DFT results

crystal & space group & case & functional & remark & result & measured \\
\hline
HfZrGe2O8 & I-4 & - & PBEsol & - & theoretical widest gap near the Fermi level 4.042 eV; theoretical gap between filled and empty levels 4.042 eV & - \\
rhombohedral SnGe & R-3m, #166 & - & PBE & - & lattice constant a 4.395 Å; lattice constant c 21.79 Å & - \\
WMo2 & P-3m1 & - & PBEsol & - & density of states within about 0.4 eV of the Fermi level 0.601 states/eV per atom & - \\
CrB-type CaSi & Cmcm & - & PBE & doubtful: it includes the strain energy of another functional's geometry & formation energy -0.54 eV/atom & formation enthalpy = -99.21 kJ/mol (powder, 298 K, Knudsen effusion mass spectrometry and microbalance) \\
monoclinic HZO & Pc, #7 & (010) surface plane, 5.0 Å film & LDA & - & ionization energy 7.38 eV & - \\
hexagonal potassium phosphide & P63/mmc, #194 & - & PBE0@PBE & - & theoretical smallest direct gap 1.792 eV & - \\
B2 FeCo & Pm-3m & (110) surface, 4.0 Å film & PBEsol & - & work function 4.90 eV & - \\
RuCuAl4 & I422 & neutral Ru-on-Cu antisite, 24-atom cell, from the pure elements & PBEsol & - & formation energy -0.15 eV & - \\